DFT results

HSE06+D3 run on 3R-indium monoselenide finished: volume per atom = 30.1 Å^3/atom
DFT (PBEsol) run on tetragonal NbNi8 (I4/mmm, no. 139) finished: magnetization M = 0.07 μB per atom
PBEsol+SOC run on tetragonal NdAuIn3 (I4mm, no. 107) finished: theoretical band gap Eg = 0.00 eV
r2SCAN+rVV10 run on tetragonal LiMgBN2 (I-4m2, no. 119) finished: theoretical band gap Eg = 2.89 eV
DFT (PBEsol) run on δ-Ni2Al3 (P-3m1) finished: elastic stiffness c33 = 302.7 GPa, elastic stiffness c44 = 93.83 GPa, Poisson's ratio (Hill) = 0.233, longitudinal wave velocity of the polycrystalline aggregate = 7.390 km s⁻¹, aggregate shear-wave velocity VS = 4.360 km s⁻¹, Debye temperature derived from elastic moduli = 604.2 K
hybrid DFT (HSE06) run on orthorhombic BaCaSnAs2 (Cmc21, no. 36) finished: formation energy = -0.98 eV/atom
vdW-DF-C09 run on monoclinic RbK2Tl3I6 (C2/m, no. 12) finished: theoretical minimum direct band gap = 3.020 eV
hybrid DFT (HSE06) run on monoclinic Sc4Co2Sn5 (C2/m, no. 12) finished: theoretical band gap Eg = 0.00 eV
DFT (r2SCAN) run on In8P4As3Sb (P3m1) finished: volume per atom = 27.9 Å^3/atom
DFT (r2SCAN) run on hexagonal mercuric oxide (HgO) (P63mc, no. 186) (remark: doubtful: two programs disagree under PBEsol) finished: volume per atom = 17.6 Å^3/atom [experimental value: HgO (Imm2): volume 16.13 Å³/atom (diffraction)]
PET-OMat-S (machine-learned potential) run on Li2HfZr3N6 (Cm), at 2 GPa finished: volume per atom = 11.7 Å^3/atom
DFT-LDA run on tetragonal Ta2RuGe2 (P4/mbm, no. 127) finished: electronic density of states near the Fermi level (within about 0.2 eV) = 0.317 states/eV per atom
r2SCAN+rVV10 run on rhombohedral Ge3Bi2Te6 (R3m, no. 160), +1.5% uniaxial strain along [11-20] finished: volume per atom = 30.7 Å^3/atom [experimental value: unstrained Ge3Bi2Te6 (R3m): volume 28.37 Å³/atom (diffraction)]
MGGAC run on MgPbHg2Te4 (I-42m) finished: theoretical minimum direct band gap = 1.719 eV
DFT (r2SCAN) run on trigonal Sr6Pt2Au (P-31m, no. 162), +1.2% biaxial strain in the (0001) plane finished: volume per atom = 39.5 Å^3/atom
DFT (r2SCAN) run on TaRhAu (I4mm), -3.6% biaxial strain in the (001) plane finished: out-of-plane strain normal to (001) = 4.370 %
DFT (PBEsol) run on rhombohedral H4PbNCl3 (R3, no. 146) finished: volume per atom = 18.9 Å^3/atom
rSCAN run on trigonal GePbC (P-3m1, no. 164) (remark: doubtful: it includes the strain energy of another functional's geometry) finished: formation energy = 0.84 eV/atom
rVV10 run on triclinic C6H10N4O (P-1, no. 2) finished: theoretical band gap Eg = 3.71 eV
DFT (r2SCAN) run on trigonal cadmium sulfide (CdS) (P3m1, no. 156) finished: formation energy = -0.83 eV/atom [experimental value: CdS (hexagonal, P63mc): formation enthalpy -161.9 kJ/mol]
PET-OMat-S (machine-learned potential) run on Ta3Nb2CN4 (P3m1) finished: Voigt–Reuss–Hill shear modulus = 202.3 GPa, isotropic Young's modulus in the Voigt–Reuss–Hill (VRH) scheme = 501.5 GPa, elastic stiffness c11 = 578.3 GPa, elastic stiffness c12 = 174.6 GPa, elastic stiffness c13 = 165.1 GPa, elastic stiffness c33 = 735.8 GPa
DFT (r2SCAN) run on A15 Nb3Au, +3% biaxial strain in the (111) plane finished: unit cell dimension a = 5.258 Å, D_calc = 10.90 g/cm³, ⟨dNN⟩ = 2.701 Å, shortest center-to-vertex distance in the Nb coordination polyhedron = 2.630 Å, longest Nb–X distance (X = first-shell neighbor) = 3.357 Å, out-of-plane strain normal to (111) = -3.638 % [experimental value: unstrained Nb3Au (A15, Pm-3n): a = 5.21 Å]
DFT (PBEsol) run on orthorhombic Cu5Al7 (Amm2, no. 38) finished: electronic density of states near the Fermi level (within about 0.4 eV) = 0.317 states/eV per atom
DFT (r2SCAN) run on cubic Bi2Ge2O7 (Fd-3m, no. 227) finished: volume per atom = 12.0 Å^3/atom